[CHGNet 0.3.0 (machine-learned potential)] TiVO4 (Pmn21): volume = 11.6 Å³/atom
[MEAM (force field)] orthorhombic PtNi₃ (#47), +0.8% uniaxial strain along [010]: energy relative to the unstrained cell = 0.326 meV/atom, uniaxial stress, positive in tension = 1.089 GPa
[LDA] trigonal SnSiGe₂ (#156): volume = 24.3 Å³/atom
[PBEsol] monoclinic KLaCrO₃ (#5) (remark: doubtful: the gap is so narrow that the bands may be crossed or inverted): computed band gap = 0.11 eV
[PBEsol] cubic HfMo (#221): density of states within about 0.2 eV of the Fermi level = 1.728 states/eV per atom, mean Fermi velocity = 4.451 10⁵ m/s
[B3LYP] trigonal Cs₂MnNiI₆ (#164), -3.6% uniaxial strain along [1-100]: computed band gap = 2.50 eV
[PW91] wurtzite BP (P63mc): computed smallest direct gap = 2.778 eV; vs lab value: BP (F-43m): smallest direct gap = 4.25 eV (film, photo- and electroreflectance)
[PBE] trigonal YGa₂Al₃N₆ (#156), +3% biaxial strain in the (11-20) plane, other dimensions held: computed band gap = 1.74 eV
[PBEsol] MnP-type iron monophosphide, +2% biaxial strain in the (001) plane, other dimensions held (remark: not the ground state): density of states within about 0.2 eV of the Fermi level = 0.491 states/eV per atom, spin polarisation near the Fermi level = -47.89 %, largest spin moment on one atom = 0.419 μB, energy relative to the unstrained cell = 13.90 meV/atom, mean in-plane stress, positive in tension = 9.610 GPa; vs lab value: unstrained FeP (orthorhombic MnP-type, Pnma): ordered moment = 0.4 μB (for Fe, neutron powder diffraction)
[r²SCAN] orthorhombic Sn₂SiGeO₈ (#65), at 8 GPa: hole mass (harmonic mean over directions) = 1.364 m_e
[PBE] Cd4SeTe3 (P3m1), +2% biaxial strain in the (0001) plane: computed smallest direct gap = 0.327 eV
[PBEsol] monoclinic Fe₂NCl (#5): density = 5.320 g/cm³, mean distance to the nearest neighbour = 1.950 Å, lattice constant a = 4.921 Å, lattice constant b = 3.741 Å, lattice constant c = 5.578 Å, β of the conventional cell = 101.6 °
[GFN1-xTB (tight binding)] rhombohedral SnGe₂Si₂ (#160): elastic constant C44 = 23.96 GPa, Poisson's ratio (Hill average) = 0.325, Vickers hardness (empirical estimate) = 4.085 GPa, longitudinal speed of sound in a polycrystal = 4.941 km/s, transverse speed of sound in a polycrystal = 2.518 km/s, elastic Debye temperature = 287.6 K
[HSE06] alpha-germanium monosulfide (#62): computed band gap = 1.40 eV; vs lab value: band gap = 1.8 eV (300 K)
[HSE06@PBE] orthorhombic tellurium tetrafluoride (#19), +4.5% shear strain between [001] and [010]: computed smallest direct gap = 5.225 eV
[r²SCAN] CaCu5-type LaCo₅ (#191): density of states within about 0.2 eV of the Fermi level = 1.274 states/eV per atom, spin polarisation near the Fermi level = -75.91 %, largest spin moment on one atom = 1.860 μB; vs lab value: ordered moment = 1.76 μB (for Co, 293 K, time-of-flight neutron powder diffraction)
[SevenNet-l3i5 (machine-learned potential)] rhombohedral Ta₄MoC₅ (#166): formation energy = -0.49 eV/atom
[PBEsol] orthorhombic CdSnMgO₃ (#25), at 12 GPa: volume = 11.9 Å³/atom
[PBEsol] SnSi3O8 (C2): volume = 15.6 Å³/atom
[MACE-MPA-0 (machine-learned potential)] tetragonal TiTaCN (#123): bulk modulus = 309 GPa
[LDA] MoV3O8 (Cm), at 12 GPa: density of states within about 0.4 eV of the Fermi level = 0.353 states/eV per atom
[Tersoff (force field)] rhombohedral SiGe (#160), +0.5% biaxial strain in the (11-20) plane: volume = 21.4 Å³/atom
[PBE] cubic cesium strontium iodide (#221): shear modulus (Hill average) = 6.07 GPa, Young's modulus (Hill average) = 15.76 GPa, elastic constant C11 = 30.17 GPa, elastic constant C12 = 4.44 GPa, elastic constant C44 = 3.48 GPa
[PBE+D3(BJ)] 1T-HfS2 (P-3m1), +2.25% shear strain between [1-100] and [0001]: computed band gap = 0.85 eV; vs lab value: HfS2 (P-3m1): band gap = 1.96 eV (n-type)
[PBE] chalcopyrite MgSnAs₂ (remark: without LO-TO splitting): highest zone-center phonon frequency = 276 cm-1
[r²SCAN] tetragonal titanium trialuminide (#123): volume = 16.1 Å³/atom
[GFN1-xTB (tight binding)] hexagonal NbMoS₄ (#187), -0.5% uniaxial strain along [11-20]: density of states within about 0.2 eV of the Fermi level = 0.740 states/eV per atom, energy relative to the unstrained cell = 0.118 meV/atom, uniaxial stress, positive in tension = -0.583 GPa
[PET-MAD-S 1.6 (machine-learned potential)] beta-NbRu (remark: doubtful: the cell is unstable against strain in DFT): bulk modulus = 179 GPa
[optB88-vdW] monoclinic Hf₂ZrSe₅Te (#8), +1.5% biaxial strain in the (100) plane: volume = 27.2 Å³/atom
[GFN1-xTB (tight binding)] GeSi4C (P3m1), -1% biaxial strain in the (0001) plane: volume = 18.3 Å³/atom
[r²SCAN] trigonal Ga₂AlPAs₂ (#156): computed smallest direct gap = 1.552 eV
[WC] tetragonal potassium niobate: volume = 12.8 Å³/atom; vs lab value: volume = 12.98 Å³/atom (diffraction)